Calculated properties

When YScN2 (C2/m) is calculated with DFT (PBEsol), the mean atomic volume is 12.8 Å^3/atom. We ran DFT (PBEsol) on Li2FeNiO4 (I-4m2) (+0.8% biaxial strain in the (110) plane) and found that its mean atomic volume is 8.2 Å^3/atom. When Sn5Pb3 (C222, no. 21) is calculated with DFT (PBEsol), the mean atomic volume is 28.5 Å^3/atom. We ran SCAN on HCdOBr (P6_3mc, no. 186) and found that its mean atomic volume is 16.3 Å^3/atom. We ran DFT (PBEsol) on RuTiLa2O6 (P4/mmm, no. 123) (P = 4 GPa) and found that its mean atomic volume is 11.8 Å^3/atom. We ran PET-MAD-S 1.6 (machine-learned potential) on Na6SbBi (P-6m2, no. 187) (uniaxial strain ε = -1% along [0001]) and found that its mean atomic volume is 29.6 Å^3/atom. When In4P2AsSb (Pmm2, no. 25) is calculated with SevenNet-l3i5 (machine-learned potential), the mean atomic volume is 29.6 Å^3/atom. When niobium phosphide (I4_1md, no. 109) is calculated with DFT-LDA, the mean atomic volume is 15.3 Å^3/atom. When SrBaO2 (P4/mmm, no. 123) (P = 6 GPa) is calculated with DFT (PBE), the mean atomic volume is 19.0 Å^3/atom. We ran PET-OMat-S (machine-learned potential) on Mg4VNbSc2Sb4 (C222, no. 21) and found that its mean atomic volume is 21.6 Å^3/atom. Experiment gives unstrained ZnSe (P63mc) a volume of 22.39 Å³/atom (diffraction). We ran Stillinger-Weber (force field) on hexagonal zinc selenide ((0001)-plane biaxial strain: -0.75%) and found that its mean atomic volume is 22.6 Å^3/atom. We ran DFT (PBEsol) on SnTiBa2O6 (Fm-3m, no. 225) ((001)-plane biaxial strain: +2.4%) and found that its mean atomic volume is 13.7 Å^3/atom. We ran DFT (PBEsol) on Zn3HgS3Se (P3m1, no. 156) and found that its mean atomic volume is 21.4 Å^3/atom. When MoRuSi4 (Cmme, no. 67) is calculated with MACE-MPA-0 (machine-learned potential), the mean atomic volume is 13.1 Å^3/atom. When YLaCdO4 (I4mm, no. 107) is calculated with DFT (PBE), the mean atomic volume is 15.5 Å^3/atom. We ran SCAN on Ir2Pd (I4/mmm) (-0.8% biaxial strain in the (001) plane) and found that its mean atomic volume is 13.9 Å^3/atom. When molybdenum diphosphide (C2/m, no. 12) is calculated with SevenNet-0 (machine-learned potential), the mean atomic volume is 14.7 Å^3/atom. As measured, CdS (P63mc) has a volume of 25.12 Å³/atom (diffraction). When wurtzite cadmium sulfide (P6_3mc, no. 186) is calculated with r2SCAN+D3(BJ), the mean atomic volume is 25.1 Å^3/atom. We ran PET-OMat-S (machine-learned potential) on MoLiKN2 (P-4m2, no. 115) and found that its mean atomic volume is 16.0 Å^3/atom. When HfFe2BaO6 (P4/mmm, no. 123) is calculated with PET-OMat-S (machine-learned potential), the mean atomic volume is 12.0 Å^3/atom. Experiment gives In (I4/mmm) at ambient pressure a volume of 25.49 Å³/atom (diffraction). We ran WC on In (I4/mmm) (at 3 GPa) and found that its mean atomic volume is 24.3 Å^3/atom. When BaCd2CSe (P3m1) is calculated with DFT-LDA, the mean atomic volume is 22.3 Å^3/atom. We ran GFN1-xTB (tight binding) on MoZrSe4 (P-6m2, no. 187) (remark: doubtful: it relaxed to a cell whose proportions differ from the given one's by over 8%) and found that its mean atomic volume is 22.0 Å^3/atom. When GeSi2O6 (C222, no. 21) (P = 6 GPa) is calculated with rigid-ion Morse (force field), the mean atomic volume is 14.3 Å^3/atom.